Computed values

crystal, symmetry, system, functional, remark, magnetic moment [μB per atom], lab value
UFeGa5, #123, -, optB88-vdW, -, 0.00, -
Mg2CoCu3O6, #6, spin-parallel state, r²SCAN, -, 0.17, -
K2IrCl2Br4, #139, -, r²SCAN+SOC, -, 0.06, -
Cm3CdO4, R-3m, -, HSE, -, 0.00, -
FePdB2, Imma, -, GGA-PBEsol, -, 0.19, -
TiFeN, #129, spin-parallel state, GGA-PBEsol, -, 0.63, -
tetragonal SRO327, -, ε_biax = +1% in the (110) plane, GGA-PBEsol, -, 0.23, -
ilmenite nickel titanium trioxide, -, under 12 GPa pressure, HLE17, -, 0.40, "NiTiO3 (R-3) at ambient pressure: saturation moment per atom = 0.446 μB (in a saturating field, 1.5 K, pulsed-field magnetisation)"
HfFe2O, #65, spin-parallel state, HLE17, -, 1.36, -
CoNiB, #39, ε_biax = -0.75% in the (100) plane, GGA-PBEsol, doubtful, 0.20, -
Fe3Ir, #123, ε_biax = +2.4% in the (001) plane, DFT-LDA, -, 2.10, -
Mn2AgAl3, #123, -, PBEsol+SOC, -, 0.68, -
FeBi2F8, C2/m, +1.5% biaxial strain in the (001) plane, r²SCAN+rVV10, -, 0.36, -
MgCdMn2Te4, R3m, -, HSE12s, not the ground state, 1.25, -
Co2O, #58, with the lattice vectors of Co2N, MS0, doubtful: the cell isn't fully relaxed, 1.35, -
TiCu3, #221, -, HSE03, -, 0.64, -